DD-r2SCANH with spin-orbit coupling run on InAlP2 (P-4m2) finished: computed band gap = 2.41 eV; vs lab value: Al0.5In0.5P (alloy, F-43m): smallest direct gap = 2.69 eV (film, 5 K)
DFT-r2SCAN run on GaVO4 (P2/c, No. 13) finished: computed band gap = 1.80 eV